crystal & symmetry & system & functional & atomic volume [Å³ per atom] & measured \\
\hline
kesterite-type CZTS & - & +2.4% biaxial strain in the (001) plane & LDA & 19 & unstrained Cu2ZnSnS4 (I-4): volume = 20.02 Å³/atom (293 K, diffraction) \\
Al2 N1 P1 & P3m1 & +0.8% biaxial strain in the (11-20) plane & HSEsol & 15 & - \\